First-principles data

In experiments on Pt2CdZn (P4/mmm), the volume is 15.22 Å³/atom (diffraction). Within MS0, Pt₂CdZn intermetallic in Pmmm, #47 is found to have a mean atomic volume of 15 Å3/atom.
Ti2Nb4NiRu5 in I4/mmm was studied in PET-OMat-S (machine-learned potential), where its bulk modulus K equals 210 GPa.
Within rMS-RPBEl, LiZrRhPb intermetallic in F4̄3m, #216 (remark: doubtful) is found to have a directional harmonic mean hole mass ⟨1/m_h*⟩⁻¹ of 0.886 mₑ.
Ti₄AuIn₃ intermetallic in P4/mmm, #123 (on the lattice of Zr4AuIn3) was studied in LDA, where its density of electronic states g(E) within roughly 0.2 eV on either side of the Fermi level equals 1.120 states/eV per atom.
Within r2SCAN, Y₄N₂O₃ in C2/m, #12 (remark: doubtful) is found to have a directional harmonic mean hole mass ⟨1/m_h*⟩⁻¹ of 1.862 mₑ.
SnPtS₂Te₂ in P3m1, #156 (+2% biaxial strain in the (0001) plane, other dimensions held) was studied in LDA, where its calculated energy band gap equals 0.0 eV.
Within PET-OMat-S+D3(BJ) (machine-learned potential), CsSrIrH6 in F-43m (remark: without LO-TO splitting) is found to have a highest optical phonon frequency at Γ of 1990 cm-1.
Within r2SCANh, KZnP in P63/mmc is found to have a calculated energy band gap of 1.9 eV.
Within r2SCAN+SOC, Ir6Zn3ZrAl2 in Immm is found to have a mean atomic volume of 14 Å3/atom.
Sr₂CaRuS₆ (strontium calcium ruthenium sulfide) in I4/m, #87 was studied in HSE06, where its E_form equals -1.3 eV per atom.
Within r2SCAN, Ba₆SSe₃Te₂ in C2/m, #12 (remark: doubtful) is found to have an electron effective mass of 0.41 mₑ.
Within HSE06, SrCoO₆Br in P312, #149 (+0.5% uniaxial strain along [0001]) is found to have a calculated energy band gap of 2.9 eV.
Within LDA (VWN), MoMn₂Al intermetallic in Fm3̄m, #225 (-4.5% biaxial strain in the (001) plane, other dimensions held) is found to have a net magnetization of 0.2 μB/atom.
Within PBEsol, Ca₄AsSeSCl in I4̄m2, #119 (+1% uniaxial strain along [100]) (remark: doubtful) is found to have a mean clamped-ion dielectric constant of 6.158 and a directionally averaged long-wavelength refractive index of 2.482.
Ti₂ZrRh intermetallic in P4/mmm, #123 was studied in PET-OMat-S (machine-learned potential), where its C44 equals 61.02 GPa, its Poisson's ratio (Hill) equals 0.327, its polycrystalline longitudinal sound velocity equals 5.173 km/s, its transverse sound velocity v_t of the polycrystalline aggregate equals 2.621 km/s and its Debye temperature Θ_D from the average sound velocity equals 337.9 K.
Within r2SCAN, RbIrSe₂ (rubidium iridium selenide) in R3m, #160 is found to have a calculated minimum direct energy gap of 1.397 eV.
Sr₃Ca₂Bi₂O₂ (strontium calcium bismuth oxide) in P4̄m2, #115 was studied in r2SCAN, where its mean atomic volume equals 27 Å3/atom.
W₃MoSe₄Te₄ in Pmm2, #25 was studied in HSE06, where its calculated minimum direct energy gap equals 1.352 eV.
Within r2SCAN+D3(BJ)-ATM, defect stannite ZnGa₂Se₄ is found to have a mean clamped-ion dielectric constant of 6.874 and a directionally averaged long-wavelength refractive index of 2.622.
Within AM05, Ir₂PbGe (iridium lead germanide) in P6̄m2, #187 (remark: doubtful) is found to have a density of electronic states g(E) within roughly 0.4 eV on either side of the Fermi level of 0.429 states/eV per atom.
Experiment gives BaSe3 (P-421m) a volume of 28.15 Å³/atom (diffraction). BaSe3 in Cmcm was studied in LDA, where its mean atomic volume equals 31 Å3/atom.
InSbS3 in C2/m was studied in HSE06+D3(BJ), where its mean atomic volume equals 23 Å3/atom.
Within PBEsol, Sr3AsBr3 in Pm-3m is found to have a static relative permittivity of 11.
AgInAt4 in I-4 (+0.8% biaxial strain in the (001) plane) was studied in PET-MAD-S 1.6 (machine-learned potential), where its mean atomic volume equals 43 Å3/atom.
CsRbGeCl4 in I4mm (-1% uniaxial strain along [110]) was studied in HSE06 (remark: without LO-TO splitting), where its highest optical phonon frequency at Γ equals 210 cm-1.
Within HSE06, MgZr₃Ti₂ intermetallic in P4/mmm, #123 is found to have a C33 of 141.7 GPa, a C44 of 55.39 GPa, a Poisson's ratio (Hill) of 0.256, a polycrystalline longitudinal sound velocity of 5.397 km/s, a transverse sound velocity v_t of the polycrystalline aggregate of 3.090 km/s and a Debye temperature Θ_D from the average sound velocity of 368.9 K.
TaIrPtNi intermetallic in I4̄m2, #119 was studied in r2SCAN, where its density of electronic states g(E) within roughly 0.2 eV on either side of the Fermi level equals 0.672 states/eV per atom, its average electron speed at the Fermi level equals 3.589 10⁵ m/s, its direction-averaged ω_p equals 4.727 eV, its ω_p (basal plane) equals 4.265 eV, its ħω_p,c equals 5.536 eV and its direction-averaged ρλ equals 10.97 10⁻¹⁶ Ω m².
Within BLYP, CaSc₂O₄ (calcium scandium oxide) in Fd3̄m, #227 is found to have an electron effective mass of 0.94 mₑ.
Al₅N₃P₂ in R3̄m, #166 was studied in HSE06, where its density of electronic states g(E) within roughly 0.2 eV on either side of the Fermi level equals 0.144 states/eV per atom.
SnS₂ (tin sulfide) in P2₁, #4 was studied in r2SCAN, where its lowest optical phonon frequency at Γ (imaginary shown as negative) equals 31.26 cm-1.
Tl₂TeCl₂Br₄ in I4/m, #87 was studied in HSE06, where its calculated energy band gap equals 2.9 eV.
Measurements on ZrAs (P63/mmc) find a resistivity of 393 μΩ cm (powder, 300 K, four-lead). Within PBEsol, TiP-type ZrAs in P6₃/mmc, #194 is found to have a phonon-limited in-plane resistivity ρ_ab at 300 K of 27.64 micro-ohm cm, a c-axis electron-phonon resistivity at 300 K of 40.42 micro-ohm cm, an electron-phonon mass enhancement parameter λ of 0.216 and an electronic mean free path ℓ at 300 K of 9.712 nm.